First-principles data

monoclinic MoRh₂O₆ [P2] was studied in DFT (r2SCAN), where its V/N equals 10.5 Å^3/atom. Experiment gives MoRh2O6 (P42/mnm) a volume of 10.68 Å³/atom (diffraction). Within optB86b-vdW, hexagonal RhOF [P6₃mc] is found to have a V/N of 12.1 Å^3/atom. Within r2SCAN+rVV10, cubic GdLiRb₂Cl₆ [Fm3̄m] is found to have a V/N of 27.3 Å^3/atom. CrPSe2S [Fdd2] was studied in DFT (PBE), where its V/N equals 22.6 Å^3/atom. monoclinic VLiO₃ [C2/m] was studied in r2SCAN+U, where its V/N equals 15.2 Å^3/atom. SrHf3O7 [Cm] was studied in DFT (r2SCAN), where its V/N equals 12.8 Å^3/atom. rhombohedral IrPSe [R3] was studied in HSE06+D3, where its V/N equals 15.8 Å^3/atom. AgCo8S8 [Fm-3m] was studied in DFT (PBEsol), where its V/N equals 14.5 Å^3/atom.